First-principles data

Q: What does SevenNet-0 (machine-learned potential) give for Ni3Al (I4/mmm)?
A: The volume is 11.3 Å³ per atom.

Task: estimate the optPBE-vdW result for ZrCo2 (Fd-3m, No. 227).
Answer: volume 13.7 Å³ per atom
When it is measured, the volume is 13.89 Å³/atom (diffraction).

Task: estimate the PET-OMat-S (machine-learned potential) result for LaGaSe2 (Cm, No. 8).
Answer: volume 25.3 Å³ per atom

Q: What does GGA-PBEsol give for FeRh2Zn (P4/mmm)?
A: The volume is 13.1 Å³ per atom.

Task: estimate the r²SCAN result for PtHg7 (Fm-3m).
Answer: volume 22.1 Å³ per atom

Q: What does MACE-MPA-0 (machine-learned potential) give for AuAg4Zn4 (I4/mmm) (remark: doubtful: it relaxed to a cell whose proportions differ from the given one's by over 8%)?
A: The volume is 16.4 Å³ per atom.

Q: What does r²SCAN give for HgGaTe2 (I4/mcm, No. 140)?
A: The volume is 29.3 Å³ per atom.

Task: estimate the r²SCAN result for MoFe2Ge (Ama2, No. 40).
Answer: volume 13.5 Å³ per atom